Simulation summary

Within r²SCAN, a 2D sheet of FeBr2 (iron(II) bromide) is found to have a calculated E_g of 0.00 eV.

Within HSE06@PBE, Sn2CdMgO6 (space group #146) ((0001) biaxial strain, ε = +1%) is found to have a calculated E_g of 2.98 eV.

Within GFN1-xTB (tight binding), a 2D sheet of NbSSe is found to have a calculated E_g of 0.00 eV.

Hf2SrBaO6 (space group #225) ((001) biaxial strain, ε = -1.2%) was studied in AM05, where its calculated E_g equals 3.67 eV.

Within HSEsol, Zr3TiN4 (space group Pm-3m) is found to have a calculated E_g of 0.00 eV.

SnPbTe2 (space group #123) was studied in LDA, where its calculated E_g equals 0.00 eV.

K2CuSbCl6 (space group Fm-3m) (on the lattice of K2CuSbBr6) was studied in HSE03, where its calculated E_g equals 1.70 eV.

InGa3P4 (space group #8) was studied in PBE0@PBE, where its calculated E_g equals 2.33 eV.

Y2O3 (yttrium oxide) (space group #114) was studied in HSE06@PBE, where its calculated E_g equals 4.94 eV. Measurements on Y2O3 (cubic, Ia-3) find a band gap of 5.6 eV.

Within PBEsol, AlNi2 (space group #164) (ε_[11-20] = +1.5%, uniaxial) is found to have a calculated E_g of 0.00 eV.

orthorhombic barium titanate ((010) biaxial strain, ε = +1.5%) was studied in HSE06, where its calculated E_g equals 3.46 eV. Experiment gives unstrained BaTiO3 (perovskite, P4mm) a band gap of 3.3 eV (approximate).

Ni2H (space group #166) (ε_[0001] = -0.5%, uniaxial) was studied in PBE, where its calculated E_g equals 0.00 eV.

Sr2HfZrO6 (space group Fm-3m) was studied in r2SCANh, where its calculated E_g equals 4.95 eV.

AlScN2 (space group #123) ((110) biaxial strain, ε = +1%) was studied in GW (G₀W₀@PBE), where its calculated E_g equals 1.72 eV.

BiSbSe3 (space group #9) ((100) biaxial strain, ε = -1%) was studied in HSE06@PBE, where its calculated E_g equals 1.16 eV.

Within revTPSS, orthorhombic lanthanum scandate is found to have a calculated E_g of 4.10 eV. When it is measured, the band gap is 6.0 eV (onset of optical conductivity).

Within MS2, Na3Cl2I (space group #164) ((0001) biaxial strain, ε = +2.4%) is found to have a calculated E_g of 3.72 eV.

NbCl4 (niobium tetrachloride) (space group #12) was studied in HSE06@PBE, where its calculated E_g equals 1.88 eV.

A 2D sheet of ReVS4 (biaxially strained in plane by -2%) was studied in HSE06, where its calculated E_g equals 2.04 eV.

Ga2Ca (space group #194) was studied in PBE, where its calculated E_g equals 0.00 eV.

Within PBE0+D4, CsCu2Br3 (space group Cmcm) is found to have a calculated E_g of 4.06 eV. Measurements on it find an optical gap of 3.89 eV (powder, photoluminescence excitation peak at room temperature).

Mo2S3Se (space group #187) was studied in GFN1-xTB (tight binding) (remark: doubtful: it relaxed to a cell whose proportions differ from the given one's by over 8%), where its calculated E_g equals 0.10 eV. Experiment gives Mo2S3Se (alloy, P63/mmc) an optical gap of 1.79 eV (1 layer, photoluminescence).

SnO (space group Cmc21) was studied in HSE03, where its calculated E_g equals 1.91 eV. Measurements on SnO (P4/nmm) find a band gap of 0.7 eV (indirect, optical absorption).

SnGeSi (space group P3m1) was studied in HSEsol (remark: doubtful: the step to a band edge, which was taken from another method's bands, may not hold here), where its calculated E_g equals 0.00 eV.

In4PO4I (space group #12) (ε_[100] = +3%, uniaxial) was studied in LDA, where its calculated E_g equals 0.00 eV.

Within LDA, Al3P2As (space group #156) ((10-10) biaxial strain, ε = +0.75%) is found to have a calculated E_g of 1.16 eV.

Within PBE, In3Pd3Cu2Au4 (space group #156) is found to have a calculated E_g of 0.00 eV.

SnAu2In (space group #216) (same cell size and shape as AgAu2Sn) was studied in RPBE, where its calculated E_g equals 0.00 eV.

rocksalt lithium chloride ((001) biaxial strain, ε = +2%) was studied in GW (G₀W₀@PBE), where its calculated E_g equals 8.95 eV. When unstrained LiCl (Fm-3m) is measured, the band gap is 9.33 eV.

Within HSE06@PBE, Al2GaInAsP2Sb (space group #6) (under +0.75% shear between [001] and [010]) is found to have a calculated E_g of 0.94 eV.

HfSiGe2O8 (space group #2) was studied in HSE06@PBE, where its calculated E_g equals 3.89 eV.

Ti2IrNiSi2 (space group Pmn21) (+3% biaxial strain in the (100) plane, other dimensions held) was studied in PBEsol, where its calculated E_g equals 0.00 eV.